First-principles data

LDA gives C6H8FNSe2 [No. 76] a calculated minimum direct band gap of 2.568 eV.

SevenNet-l3i5+D3(BJ) (machine-learned potential) gives CCl3F3Si [No. 12] (+0.8% uniaxial strain along [100]) a volume per atom of 21.6 Å3/atom. In experiments on unstrained CCl3F3Si (C2/m), the volume is 21.24 Å³/atom (diffraction).

GGA-PBEsol gives TaZrK2S6 [No. 225] a Voigt-Reuss-Hill Poisson ratio ν_VRH of 0.288, a longitudinal wave speed cL in a polycrystal of 5.777 km s⁻¹, a polycrystalline transverse sound velocity of 3.153 km s⁻¹ and a Debye temperature ΘD from the average sound velocity of 365.5 K.

HSE gives Ga2K2As3 [No. 14] (+1.5% uniaxial strain along [100]) a CBM effective mass of 0.18 m0.

r²SCAN predicts that Al3InP2SbAs [No. 8] has a CBM effective mass of 0.17 m0.

r²SCAN gives GaTi4C2O [No. 187] a compression modulus of 185 GPa.

GW (G0W0@HSE06) gives ilmenite LN (+2.25% uniaxial strain along [1-100]) a calculated minimum direct band gap of 6.313 eV. In experiments on unstrained LiNbO3 (R3c), the smallest direct gap is 4.12 eV (optical absorption).

r²SCAN predicts that ZnAu2LaGe [No. 129] has a ρ_calc of 10.72 g/cc, a nearest-neighbor distance averaged over all atoms of 2.708 Å, a cell length a of 4.488 Å, a lattice parameter c of 10.32 Å and an avg. NN distance at the Ge site (5 neighbors) of 2.617 Å.

GGA-PBEsol gives Zn2Pd2AgAu2 [No. 12] a compression modulus of 154 GPa.

GGA-PBEsol gives RuZr6Si2 [No. 189] (on the lattice of Zr6RuGa2) a C33 of 166.1 GPa, a C44 of 70.32 GPa, a Voigt-Reuss-Hill Poisson ratio ν_VRH of 0.292, a longitudinal wave speed cL in a polycrystal of 5.409 km s⁻¹, a polycrystalline transverse sound velocity of 2.933 km s⁻¹ and a Debye temperature ΘD from the average sound velocity of 361.3 K.

PET-OMat-S (machine-learned potential) predicts that SnGeSi6 [No. 1] has a volume per atom of 22.4 Å3/atom.

GGA-PBEsol gives InLiCs2Cl6 [No. 225] a Voigt-Reuss-Hill Poisson ratio ν_VRH of 0.268, a longitudinal wave speed cL in a polycrystal of 3.382 km s⁻¹, a polycrystalline transverse sound velocity of 1.903 km s⁻¹ and a Debye temperature ΘD from the average sound velocity of 211.0 K.

PET-OMat-S (machine-learned potential) predicts that alpha-silver antimony disulfide [No. 15] (started as C2/c) has a volume per atom of 24.5 Å3/atom. Experiment gives it a volume of 23.17 Å³/atom (diffraction).

HSE predicts that Sn4CoRuCa2 [No. 38] has a calculated band gap of 0.00 eV.

GGA-PBEsol predicts that Al4CuNi [No. 156] (-2% biaxial strain in the (10-10) plane) (remark: doubtful) has a strain energy per atom of 7.248 meV atom⁻¹.

rVV10 predicts that C10H10Br2O2 [No. 9] (at 2 GPa) has a hole effective mass (harmonic mean over directions) of 2.102 m0.

GGA-PBEsol predicts that ilmenite zinc tin trioxide (-1% uniaxial strain along [0001]) has a hole effective mass (harmonic mean over directions) of 2.636 m0, a strain energy per atom of 0.697 meV atom⁻¹ and an applied uniaxial stress (σ > 0 for tension) of -1.675 GPa.

HLE17 gives Hf2TiWAlN5 [No. 44] a density of electronic states g(E) within roughly 0.2 eV on either side of the Fermi level of 0.436 states/eV per atom.

PET-OMat-S (machine-learned potential) gives Cd3Be2Se4Te [R3m] (+2% uniaxial strain along [0001]) a strain energy per atom of 2.626 meV atom⁻¹ and an applied uniaxial stress (σ > 0 for tension) of 1.639 GPa.

vdW-DF3-opt2 gives ZnHf4In5 [P4/mmm] a volume per atom of 20.9 Å3/atom.

r²SCAN+rVV10 gives Sc4CoPd2Zn [R-3m] a density of electronic states g(E) within roughly 0.2 eV on either side of the Fermi level of 0.568 states/eV per atom.

GGA-PBEsol predicts that IrPd5 [C2/m] (on the lattice of IrNi5) has a nearest-neighbor distance averaged over all atoms of 2.496 Å and an avg. NN distance at the Pd site (12 neighbors) of 2.504 Å.

HSE06+D3 gives elemental chlorine (Cl) [No. 87] (remark: doubtful: two programs disagree under rev-vdW-DF2) a calculated band gap of 4.21 eV.

r²SCAN+rVV10 predicts that HP1-silicon(IV) sulfide (+2.4% shear strain between [010] and [100]) has a hole effective mass (harmonic mean over directions) of 1.618 m0.